Computed values

formula; symmetry; case; functional; result; experiment
Ag-Cu-Pt compound AgCuPt; F4̄3m; -; DFT (PBEsol); bulk resistivity at room temperature 14.3 uOhm cm; -
HfPtSi; F-43m; +0.75% biaxial strain in the (111) plane; DFT (PBEsol); theoretical lowest direct band-gap energy E_dir 2.079 eV; -
Ru-Ir-Cu-Pt compound RuIrCuPt; P4mm; -; DFT (PBEsol); "lowest zone-center optical phonon frequency (negative if imaginary) 99.78 1/cm; phonon-limited in-plane resistivity ρab at 300 K 6.765 uOhm cm; phonon contribution to the c-axis resistivity at 300 K 9.001 uOhm cm; e-ph coupling constant 0.215; electron mean free path (EMFP) at 300 K 12.00 nm"; -
half-Heusler ScNiSb; -; under 7.5 GPa; r2SCAN meta-GGA; electron band mass 0.78 m_e; -
lanthanum silver antimonide (LaAgSb₂); P4/nmm; -; PET-OMAD-S (machine-learned potential); average volume per atom 25.5 Å³/atom; -
SrGaSiH; P3m1; -; PW91; harmonic mean of the directional hole effective masses 0.403 m_e; -
osbornite (TiN); -; -; r2SCAN meta-GGA; average volume per atom 9.5 Å³/atom; volume 9.51 Å³/atom (diffraction)
Mo-Ni compound Mo₃Ni; Pm3̄m; -; TPSS; "DOS near EF (about ±0.2 eV) 0.824 states/eV per atom; mean Fermi speed 5.325 10⁵ m/s"; -